DFT results

| formula | space group | system | functional | result | experiment |
|---|---|---|---|---|---|
| tetragonal V3B2 | P4/mbm | -1.6% biaxial strain in the (001) plane | DFT (LDA) | density of states N(E) averaged over approximately EF ± 0.2 eV 0.340 states/eV per atom | - |
| tetragonal PbSiGe6 | I-4 | -2.25% biaxial strain in the (110) plane | DFT-PBEsol | volume per atom 24 A^3/atom | - |
| monoclinic BaSrHfS4 | P21/m | - | PET-MAD-S 1.6 (machine-learned potential) | heat of formation -2.2 eV/atom | - |
| Ti | P6/mmm | -0.5% uniaxial strain along [0001] | GFN1-xTB (tight binding) | volume per atom 18 A^3/atom | unstrained Ti (P63/mmc): volume 17.66 Å³/atom (diffraction) |